Compound; Space group; Case; experimental value; Method; Remark; ΘD (elastic) [K]
YCuOS; No. 166; -; -; GGA-PBEsol; -; 429.5
Ta5Zr; No. 65; -; -; HSE; -; 248.8
Ba2GaNbO6; No. 225; -; -; GGA-PBEsol; -; 513.2
Al5N2AsSb2; No. 8; -; -; GGA-PBEsol; -; 380.2
HfRhPtZn; No. 119; -; -; HSE; -; 313.7
RbAgH2Cl4; No. 23; -; -; GGA-PBEsol; -; 162.2
Sc3In3GaN7; No. 160; -; -; GGA-PBEsol; -; 619.5
RbCs2NbO4; No. 121; -; -; GGA-PBEsol; -; 147.8
Cd3ZnTe4; Pmm2; -; -; MACE-MPA-0 (machine-learned potential); -; 161.3
CaLa2TiO6; No. 146; -; -; r²SCAN; doubtful; 424.9
CdZn4S5; No. 160; -; -; GGA-PBEsol; -; 317.9
Ba2Al3GaO8; No. 1; -; -; HSE; -; 414.5
Ba2Co2RhAuB4; No. 21; -; -; GGA-PBEsol; -; 355.0
W4GeSi7; No. 25; -; -; GGA-PBEsol; -; 596.4
InGa5NPAs4; No. 25; -; -; MACE-MPA-0 (machine-learned potential); -; 310.8
KZn2AlS4; No. 121; -; -; GGA-PBEsol; -; 248.8
B4Al2PSb5; P3m1; -; -; GGA-PBEsol; -; 382.6
hcp Rh; No. 194; -; Rh (Fm-3m): Debye temperature 528.6 K (polycrystal, calorimetric, adiabatic calorimetry at 1.4-4.2 K); GGA-PBEsol; -; 431.8
MgGa2GeN4; No. 121; -; -; GGA-PBEsol; -; 619.5
NaScS2; No. 164; -; -; GGA-PBEsol; -; 426.5
Ra3Sr3Te2O4; P-1; -; -; GGA-PBEsol; -; 153.4
MgYPdAu; No. 216; -; -; GGA-PBEsol; -; 191.4
Rh2AgZn3; Cmmm; -; -; GGA-PBEsol; -; 369.4
Ba3Ga2O6; I4/mmm; -; -; GGA-PBEsol; -; 368.2
Al4PAs3; No. 12; -; -; PET-OMat-S (machine-learned potential); -; 420.2
LaYH4; No. 123; 1/1 SL; -; HISS; -; 456.6
SrCdOTe; No. 186; -; -; vdW-DF2; -; 208.6
Cd3Sn3Se2Te4; C2/m; -; -; GGA-PBEsol; -; 189.7
BaRhAg2; No. 166; -; -; GGA-PBEsol; -; 191.7
Hg3STe2; No. 9; -; -; Stillinger-Weber (force field); -; 152.3
GaAl2As3; No. 36; -; -; GFN1-xTB (tight binding); -; 307.7
MgZr3Pt2AuAl2; No. 38; -; -; GGA-PBEsol; -; 319.6